DFT results

[HSE06@PBE] ordered Al0.5In0.5GaZnO4 (Pm, #6): calculated band-gap energy = 3.39 eV
[DFT-LDA] Pb3SnSeTe3 (P4/mmm), -1% uniaxial strain along [110]: E_strain = 1.402 meV/atom, applied uniaxial stress (σ > 0 for tension) = -1.507 GPa
[CHGNet 0.3.0 (machine-learned potential)] C (Fd-3m): empirical-model Hv = 37.10 GPa, longitudinal sound velocity v_l (polycrystalline) = 13.59 km/s, transverse sound velocity v_t of the polycrystalline aggregate = 8.380 km/s, θ_D from the mean sound velocity = 1541 K; vs experimental value: Knoop hardness = 7000 kgf/mm², or 68.65 GPa (diamond, 298 K), longitudinal speed of sound = 18000 m/s (diamond), transverse speed of sound = 12.31 km/s (cubic, 298 K, quasi-isotropic), Debye temperature = 1860 K (diamond, approximate)
[PBE0@PBE] Sr2HfSnO6 (strontium hafnium tin oxide) (I4/m, #87), -3% uniaxial strain along [110]: calculated lowest direct bandgap = 6.489 eV
[HSE] wurtzite CdS: calculated lowest direct bandgap = 2.147 eV; vs experimental value: band gap = 2.5 eV (wurtzite)
[r²SCAN] SnFe3Mn4O12 (Im-3): largest on-site spin moment = 4.000 Bohr magnetons
[BLYP] fluorite MgF2 (Fm-3m): Hill shear modulus = 48.24 GPa, Hill Young's modulus E_H = 126.9 GPa, elastic constant C11 = 273.1 GPa, elastic constant C12 = 35.38 GPa, elastic constant C44 = 23.62 GPa; vs experimental value: MgF2 (P42/mnm): shear modulus = 54.7 GPa (298 K, ultrasonic pulse superposition), Young's modulus = 115 GPa
[PET-OMat-S (machine-learned potential)] intermetallic NiAl7 (P-6m2, #187): atomic volume = 15.5 A^3/atom
[GGA-PBEsol] ordered Mg0.5Cd0.25Zn0.25O (Pm, #6), -0.8% biaxial strain in the (001) plane: lowest q = 0 optical phonon frequency ν_opt (minus sign if imaginary) = 71.78 cm^-1
[DFT-LDA] InB2N3 (C2/m, #12) (remark: doubtful: the gap is so narrow that the bands may be inverted): electron effective mass m* = 0.28 m0
[GGA-PBE] Sr2PdZnSi6 (strontium palladium zinc silicide) (Cm, #8), at 5 GPa: atomic volume = 18.1 A^3/atom
[GGA-PBE] pilsenite (Bi4Te3) (R-3m), +3% biaxial strain in the (0001) plane, other dimensions held: E_strain = 15.43 meV/atom, average in-plane stress (tensile positive) = 2.152 GPa